Computed values

GeSbSe$_3$ (#148) by BEEF-vdW (remark: without LO-TO splitting) -> highest phonon wavenumber at q = 0 (without LO–TO splitting) 305 cm-1
K$_2$Li$_2$PtO$_4$ (#12), uniaxial [001] strain of +1%, laterally clamped by MACE-MPA-0 (machine-learned potential) (remark: without LO-TO splitting) -> highest phonon wavenumber at q = 0 (without LO–TO splitting) 640 cm-1
MoP (#187) by r2SCAN (remark: without LO-TO splitting) -> highest phonon wavenumber at q = 0 (without LO–TO splitting) 410 cm-1 [measured: highest zone-centre phonon = 409 cm⁻¹ (single crystal, Raman at room temperature)]
Cd$_2$HgSSe$_2$ (#36) by PBEsol (remark: without LO-TO splitting) -> highest phonon wavenumber at q = 0 (without LO–TO splitting) 271 cm-1
AgZn$_2$InS$_4$ (#121) by PBEsol (remark: without LO-TO splitting) -> highest phonon wavenumber at q = 0 (without LO–TO splitting) 331 cm-1
hexagonal CsMgCl$_3$ (#194) by PBEsol (remark: without LO-TO splitting) -> highest phonon wavenumber at q = 0 (without LO–TO splitting) 382 cm-1
SnPbS$_2$ (#166) by HSE06 (remark: without LO-TO splitting) -> highest phonon wavenumber at q = 0 (without LO–TO splitting) 232 cm-1
Li$_3$VO$_4$ (#121) by PBEsol (remark: without LO-TO splitting) -> highest phonon wavenumber at q = 0 (without LO–TO splitting) 824 cm-1 [measured: Li3VO4 (Pmn21): highest zone-centre phonon = 884 cm⁻¹ (powder, infrared absorption)]
TaPt$_2$ (#63), under +1.5% shear between [001] and [100] by PET-MAD-S 1.6 (machine-learned potential) (remark: without LO-TO splitting) -> highest phonon wavenumber at q = 0 (without LO–TO splitting) 178 cm-1
NbRuSi (P-6m2), on the lattice of NbRuGe by HSE06 (remark: without LO-TO splitting) -> highest phonon wavenumber at q = 0 (without LO–TO splitting) 328 cm-1
LaScP2 (P4/mmm) by PET-MAD-S 1.6 (machine-learned potential) (remark: without LO-TO splitting) -> highest phonon wavenumber at q = 0 (without LO–TO splitting) 310 cm-1
ZrS$_2$ (#227) by r2SCAN (remark: without LO-TO splitting) -> highest phonon wavenumber at q = 0 (without LO–TO splitting) 330 cm-1 [measured: ZrS2 (1T trigonal, P-3m1): highest zone-centre phonon = 334 cm⁻¹ (300 K, micro-Raman spectroscopy)]
Sn$_3$Pb$_6$Si (#160) by PET-OMat-S (machine-learned potential) (remark: without LO-TO splitting) -> highest phonon wavenumber at q = 0 (without LO–TO splitting) 254 cm-1
CsGaSe$_2$ (#15), P = 0.5 GPa by PBEsol (remark: without LO-TO splitting) -> highest phonon wavenumber at q = 0 (without LO–TO splitting) 285 cm-1
Cs$_2$GeP$_2$ (#72), ε$_{biax}$ = -3.6% in the (100) plane, all other strains zero by HSEsol+SOC (remark: without LO-TO splitting) -> highest phonon wavenumber at q = 0 (without LO–TO splitting) 395 cm-1
Ag$_2$CdPbTe$_4$ (#121) by PET-OMat-S (machine-learned potential) (remark: without LO-TO splitting) -> highest phonon wavenumber at q = 0 (without LO–TO splitting) 133 cm-1
Cu$_2$SnTe$_3$ (#44), P = 6 GPa by PBEsol (remark: without LO-TO splitting) -> highest phonon wavenumber at q = 0 (without LO–TO splitting) 228 cm-1
Pb$_7$S$_3$Se$_4$ (#160) by PET-OMAD-S (machine-learned potential) (remark: without LO-TO splitting) -> highest phonon wavenumber at q = 0 (without LO–TO splitting) 210 cm-1
NaGeO$_6$I (#149) by AM05 (remark: without LO-TO splitting) -> highest phonon wavenumber at q = 0 (without LO–TO splitting) 692 cm-1
Ba$_2$CN$_2$Br$_2$ (#12) by r2SCAN+D4 (remark: without LO-TO splitting) -> highest phonon wavenumber at q = 0 (without LO–TO splitting) 2006 cm-1
CuNi$_5$B$_6$ (#8) by r2SCAN (remark: without LO-TO splitting) -> highest phonon wavenumber at q = 0 (without LO–TO splitting) 781 cm-1
CsICl2 (P63/mmc), on the lattice of RbICl2 by r2SCAN (remark: without LO-TO splitting) -> highest phonon wavenumber at q = 0 (without LO–TO splitting) 293 cm-1
Rb$_2$AcLaSe$_4$ (#10) by PBEsol (remark: without LO-TO splitting) -> highest phonon wavenumber at q = 0 (without LO–TO splitting) 153 cm-1
W4Cu3 (P6/mmm) by PET-MAD-S 1.6 (machine-learned potential) (remark: without LO-TO splitting) -> highest phonon wavenumber at q = 0 (without LO–TO splitting) 349 cm-1
CdO (F-43m), at 12 GPa by PBEsol (remark: without LO-TO splitting) -> highest phonon wavenumber at q = 0 (without LO–TO splitting) 405 cm-1 [measured: CdO (rocksalt, Fm-3m) at ambient pressure: highest zone-centre phonon = 262 cm⁻¹ (infrared measurements)]
AlB$_2$ (#191), uniaxial [11$\bar{2}$0] strain of +2.4%, laterally clamped by r2SCAN (remark: doubtful; without LO-TO splitting) -> highest phonon wavenumber at q = 0 (without LO–TO splitting) 978 cm-1 [measured: unstrained AlB2 (hexagonal AlB2-type, P6/mmm): highest zone-centre phonon = 980 cm⁻¹ (Raman scattering)]
hexagonal WC, +1.6% [0001] uniaxial strain by r2SCAN (remark: without LO-TO splitting) -> highest phonon wavenumber at q = 0 (without LO–TO splitting) 604 cm-1
NiMoF$_6$ (#148) by MACE-MPA-0 (machine-learned potential) (remark: without LO-TO splitting) -> highest phonon wavenumber at q = 0 (without LO–TO splitting) 584 cm-1
LaInSe$_3$ (#62) by r2SCAN (remark: without LO-TO splitting) -> highest phonon wavenumber at q = 0 (without LO–TO splitting) 194 cm-1
YNbO$_4$ (#13), -2.4% [100] uniaxial strain by HISS (remark: without LO-TO splitting) -> highest phonon wavenumber at q = 0 (without LO–TO splitting) 860 cm-1 [measured: unstrained YNbO4 (M fergusonite (monoclinic), C2/c): highest zone-centre phonon = 815 cm⁻¹ (powder, Raman-active modes only, Raman spectroscopy)]
VTeCl (C2/m) by rVV10 (remark: without LO-TO splitting) -> highest phonon wavenumber at q = 0 (without LO–TO splitting) 321 cm-1
Cd$_2$Ga$_2$S$_5$ (#164) by rVV10 (remark: without LO-TO splitting) -> highest phonon wavenumber at q = 0 (without LO–TO splitting) 417 cm-1